C4H12Br4FeP (space group #216), under 1 GPa pressure
functional: HISS
calculated band gap: 3.55 eV

Sr4Hg5La (space group #123)
functional: DFT-r2SCAN
calculated band gap: 0.00 eV

Cd5ZnSSe5 (space group #156), under biaxial strain of -3% in the (0001) plane
functional: GW (G0W0 from r2SCAN)
calculated band gap: 1.46 eV

PbHg2SeTe2 (space group #8)
functional: r2SCANh
calculated band gap: 1.20 eV

Sc5SeS4 (space group #71), -1.5% uniaxial strain parallel to [100]
functional: DFT-PBEsol
calculated band gap: 0.00 eV

Sr2CaB6O12 (space group #148), with the lattice vectors of Ba2CaB6O12
functional: DFT-PBEsol
calculated band gap: 4.92 eV

In5PAs4 (space group #44), under biaxial strain of +0.75% in the (100) plane
functional: PBEsol0
remark: doubtful: the k-mesh, or the interpolation on it, may be too coarse
calculated band gap: 0.91 eV

In6P3AsSb2 (space group #156), +2% strain along [0001], no Poisson relaxation
functional: DFT-HSE06
calculated band gap: 0.00 eV

zincblende AlN, shear strain of +3% between the [110] and [001] directions
functional: MGGAC
calculated band gap: 4.14 eV
expt.: unstrained AlN (zincblende, F-43m): band gap = 5.34 eV

Mg2ZrCu (space group #123)
functional: HSE12s
calculated band gap: 0.00 eV

Re2AlGaSi2 (space group #99)
functional: DFT-HSE06
calculated band gap: 0.97 eV

Pd2Ni3In2 (space group #12), shear strain of +4.5% between the [100] and [010] directions
functional: HSEsol
calculated band gap: 0.00 eV

Sn2Pb3Se2Te3 (space group #44)
functional: DFT-HSE06
calculated band gap: 0.29 eV

C7H10Se5 (space group #1)
functional: DD-r2SCANH
calculated band gap: 3.31 eV

Hf4Fe4Cu2Rh2AlIn3 (space group #42), under biaxial strain of -0.5% in the (001) plane
functional: HSE12s
calculated band gap: 0.00 eV

Hf2Co6C (space group Fm-3m), spins ferromagnetic
functional: DFT (LDA)
calculated band gap: 0.00 eV

Ti3V2N4 (space group C2/m)
functional: DFT-HSE06
calculated band gap: 0.00 eV

Sr2Bi2O2Se3 (space group C2/m), -3% biaxial strain in the (001) plane
functional: DFT-PBEsol
calculated band gap: 0.85 eV

Mn3Fe4 (space group #139)
functional: PBEsol+DMFT
calculated band gap: 0.00 eV

B2 MgO, under 8 GPa pressure
functional: DFT-PBEsol
calculated band gap: 2.93 eV
expt.: MgO (Fm-3m) at ambient pressure: band gap = 7.8 eV

Fe2As2N3Br3 (space group #1), with the lattice vectors of Fe2P2N3Br3
functional: DFT-HSE06
calculated band gap: 1.61 eV

Sn3S3Se2Te (space group #156), under biaxial strain of +0.8% in the (0001) plane
functional: HSE06+D3(BJ)
calculated band gap: 0.00 eV

BaSr4La (space group #38)
functional: DFT-HSE06
calculated band gap: 0.00 eV

C9H8BrNO2 (space group #2), under 8 GPa pressure
functional: PBEsol+D3(BJ)
calculated band gap: 1.28 eV

W2CoAl3 (space group #166)
functional: DFT (LDA)
calculated band gap: 0.00 eV

In4Al2Sb3As3 (space group #115), +2.4% biaxial (001) strain at constant perpendicular cell length
functional: DFT (LDA)
calculated band gap: 0.00 eV

ScCdGa (space group #187), with the lattice vectors of ScAgGa
functional: OFR2
calculated band gap: 0.00 eV

IrAg2CuAl4 (space group #156), under biaxial strain of +1% in the (0001) plane
functional: BEEF-vdW
calculated band gap: 0.00 eV

Au4Ga3Pb3 (space group #156)
functional: DFT-PBEsol
calculated band gap: 0.00 eV

LaCN2Cl (space group P21/m), -2.4% biaxial strain in the (001) plane
functional: DFT-PBEsol
calculated band gap: 3.28 eV

C4H5NO4Se (space group #2), +1.6% uniaxial strain parallel to [010]
functional: rVV10
calculated band gap: 2.46 eV

Sc2Pt2Al (space group #71)
functional: DFT-HSE06
calculated band gap: 0.00 eV